{"formula": "ZrS", "sg": "P4/nmm, no. 129", "case": "+2% (001) biaxial strain", "xc": "PBEsol", "remark": "doubtful", "mean Fermi velocity [10⁵ m/s]": 5.633, "energy relative to the unstrained cell [meV/atom]": 12.89}
{"formula": "In2SnPb", "sg": "I-4m2", "case": "-1% uniaxial strain along [010]", "xc": "SOGGA", "volume [Å³ per atom]": 26.6}
{"formula": "RhTaZr2", "sg": "P4/mmm, no. 123", "xc": "MS1", "density of states within about 0.2 eV of the Fermi level [states/eV per atom]": 0.890, "mean Fermi velocity [10⁵ m/s]": 3.848}
{"formula": "Cu2BaO2", "sg": "I41/amd, no. 141", "xc": "sX-LDA", "theoretical band gap [eV]": 2.98}
{"formula": "GaAl3InCuS8", "sg": "R3m, no. 160", "xc": "PBEsol", "theoretical band gap [eV]": 0.74}
{"formula": "SnCdK2S4", "sg": "I-4, no. 82", "xc": "mBEEF", "formation energy [eV per atom]": -1.00}
{"formula": "SnCu2Br6", "sg": "R-3, no. 148", "case": "at p = 8 GPa", "xc": "DD-RSH-CAM", "theoretical band gap [eV]": 2.50}
{"formula": "SrN6", "sg": "Fddd, no. 70", "xc": "HSE06", "volume [Å³ per atom]": 15.2}
{"formula": "TiSi5C6", "sg": "P3m1, no. 156", "xc": "AM05", "electron effective mass [electron masses]": 1.21}
{"formula": "SnBa3Te4", "sg": "Pm-3m, no. 221", "xc": "LDA", "remark": "doubtful: the cell and its end members may not have kept one structure", "energy of mixing from SnTe and BaTe in the Fm-3m structure [meV/atom]": 70.08}
{"formula": "Cu4YLa", "sg": "F-43m, no. 216", "xc": "SevenNet-0 (machine-learned potential)", "bulk modulus [GPa]": 78}
{"formula": "InAg2Au", "sg": "P4/mmm, no. 123", "xc": "HSE06", "remark": "doubtful: it includes the strain energy of another functional's geometry", "formation energy [eV per atom]": -0.13}
{"formula": "Fr2AsOCl4F", "sg": "I4mm, no. 107", "case": "-0.8% uniaxial strain parallel to [001]", "xc": "r2SCAN+SOC", "theoretical band gap [eV]": 2.33}
{"formula": "ZrCuSn", "sg": "P63mc", "xc": "LDA", "remark": "doubtful: it includes the strain energy of another functional's geometry", "formation energy [eV per atom]": -0.45}
{"formula": "trigonal Se", "sg": "P3121, no. 152", "xc": "PBEsol on HSE06 bands+SOC", "electron mobility at 300 K (mean over directions) [cm²/(V s)]": 295.2, "electron mobility at 300 K (in the basal plane) [cm²/(V s)]": 193.5, "electron mobility at 300 K (along c) [cm²/(V s)]": 498.6, "electron mobility at 300 K (in the strained plane, on average) [cm²/(V s)]": 346.1, "electron mobility at 300 K (normal to the strained plane) [cm²/(V s)]": 193.5, "hole mobility at 300 K (mean over directions) [cm²/(V s)]": 49.12, "observed": "electron mobility 2 cm²/(V s) (293 K), hole mobility 5 cm²/(V s) (gray, 298 K)"}
{"formula": "Ga2Cu4Zr3", "sg": "P-62m, no. 189", "xc": "r2SCAN", "phonon-limited resistivity at 300 K [μΩ cm]": 48.7}
{"formula": "ThCa2Te4", "sg": "Cmmm, no. 65", "xc": "PBEsol", "bulk modulus [GPa]": 27}
{"formula": "CdLiPSe4", "sg": "I-4, no. 82", "xc": "HSE06", "theoretical band gap [eV]": 2.82}
{"formula": "In3Al3Ni2Co4", "sg": "I4/mmm, no. 139", "xc": "PBEsol", "energy of mixing from Co2NiAl3 and Co2NiIn3 in the P4/mmm structure [meV/atom]": 79.30, "Poisson's ratio (Hill average)": 0.348, "longitudinal speed of sound in a polycrystal [km/s]": 5.377, "transverse speed of sound in a polycrystal [km/s]": 2.598, "elastic Debye temperature [K]": 368.3}
{"formula": "AsSb3Se4Te2", "sg": "R3m, no. 160", "xc": "Hartree-Fock", "theoretical smallest direct gap [eV]": 3.975}
{"formula": "MnHg5Se2Te4", "sg": "P3m1, no. 156", "xc": "HSE06", "remark": "not the ground state; doubtful: it includes the strain energy of another functional's geometry", "formation energy [eV per atom]": -0.35}
{"formula": "Ni2FeTe4", "sg": "C2/m, no. 12", "case": "+2% (001) biaxial strain", "xc": "BLYP", "density of states within about 0.2 eV of the Fermi level [states/eV per atom]": 0.867}
{"formula": "AuAsTe4", "sg": "C2/m", "case": "at 3 GPa", "xc": "HSE06", "volume [Å³ per atom]": 25.4}
{"formula": "RbNa2AgO2", "sg": "Pnnm", "case": "on the lattice of RbNa2AuO2", "xc": "HSE06", "theoretical band gap [eV]": 3.14}
{"formula": "Mg2SrF6", "sg": "P-31m, no. 162", "xc": "B3LYP+SOC", "theoretical band gap [eV]": 9.59}
{"formula": "Sr2ZnO2Cl2", "sg": "I4/mmm", "xc": "PBEsol", "electron effective mass [electron masses]": 0.37}
{"formula": "Mo3S3Se2Te", "sg": "Cm, no. 8", "case": "-0.75% (001) biaxial strain", "xc": "HSE06+D3(BJ)", "theoretical band gap [eV]": 1.14}
{"formula": "Bi2AgBa2Li", "sg": "P-6m2, no. 187", "xc": "PET-OMAD-S+D3(BJ) (machine-learned potential)", "bulk modulus [GPa]": 38}
{"formula": "Mn7Co", "sg": "Fm-3m, no. 225", "xc": "HSE12", "remark": "doubtful; without LO-TO splitting", "highest zone-center phonon [cm⁻¹]": 248}
{"formula": "InAuTi", "sg": "F-43m, no. 216", "xc": "RPA@r2SCAN", "formation energy [eV per atom]": -0.30}
{"formula": "rhombohedral As2Te3", "xc": "CHGNet 0.3.0+D3(BJ) (machine-learned potential)", "remark": "without LO-TO splitting", "highest zone-center phonon [cm⁻¹]": 193, "observed": "highest zone-centre phonon 198.3 cm⁻¹ (powder, 295 K, Raman scattering)"}
{"formula": "Lu2S3", "sg": "R-3, no. 148", "xc": "RS-DDH", "theoretical band gap [eV]": 3.49, "observed": "Lu2S3 (corundum, R-3c): band gap 3.18 eV"}